DFT results

| Crystal | Symmetry | System | Theory | Remark | Result | observed |
|---|---|---|---|---|---|---|
| AsS2 | C2/m | +2% uniaxial strain along [010] | r²SCAN+D3(BJ) | - | average volume per atom 23.1 Å³/atom | - |
| orthorhombic NiFeMo6Nb8 | Fmmm | at 6 GPa | r²SCAN | - | average volume per atom 15.7 Å³/atom | - |
| Ti2Co5NiAl4 | I4/mmm | - | HSE | - | average volume per atom 11.8 Å³/atom | - |
| rhombohedral Al3GaP3Sb | R3m | - | TPSS | - | electron effective mass 0.22 m_0 | - |
| ZrS3 | P21/m | +2.25% shear strain between [001] and [010] | HSE06+D3 | - | calculated bandgap 1.98 eV | unstrained ZrS3 (ZrSe3 type, P21/m): optical gap = 2.08 eV (single crystal, indirect exciton gap, E perpendicular to b, optical absorption) |
| rhombohedral Al2Ga2P3Sb | R3m | - | B3LYP | - | calculated Eg^dir 1.214 eV | - |
| orthorhombic Ru2CuAg3 | Amm2 | - | AM05 | doubtful: it includes the strain energy of another functional's geometry | formation energy per atom 0.61 eV per atom | - |
| monoclinic PtZr2HfSe8 | P2/m | - | SCAN | doubtful: it includes the strain energy of another functional's geometry | formation energy per atom -1.22 eV per atom | - |
| orthorhombic Ga4Ag2YCa | Amm2 | - | GGA-PBEsol | - | average volume per atom 19.1 Å³/atom | - |
| trigonal Zn5CdSSe5 | P3m1 | -1.6% uniaxial strain along [11-20] | r²SCAN | - | average volume per atom 23.0 Å³/atom | - |
| tetragonal AgMg2EuSi | I4mm | - | GGA-PBEsol | - | electronic DOS in a window of about ±0.2 eV centered on the Fermi energy 1.723 states/eV per atom; spin polarization P close to the Fermi level 77.07 %; highest spin moment of any atom 6.516 μ_B | - |
| triclinic C9H7N3OS | P-1 | - | LDA | - | calculated bandgap 2.19 eV | - |
| orthorhombic Al5Zn | Cmmm | on the lattice of ZnGa5 | HSE | - | calculated bandgap 0.00 eV | - |
| cubic TiBaO3 | Pm-3m | at 12 GPa | LDA | - | average volume per atom 11.6 Å³/atom | TiBaO3 (Pm-3m) at ambient pressure: volume = 12.86 Å³/atom (diffraction) |
| oxide argyrodite Li6PO5Br | - | - | SG4 | - | average volume per atom 10.9 Å³/atom | - |
| orthorhombic Co4HfSc3 | Pmmm | spins alternating (010) planes | GGA-PBEsol | - | total energy with respect to the ferromagnetically initialised solution 8.74 meV per Co atom | - |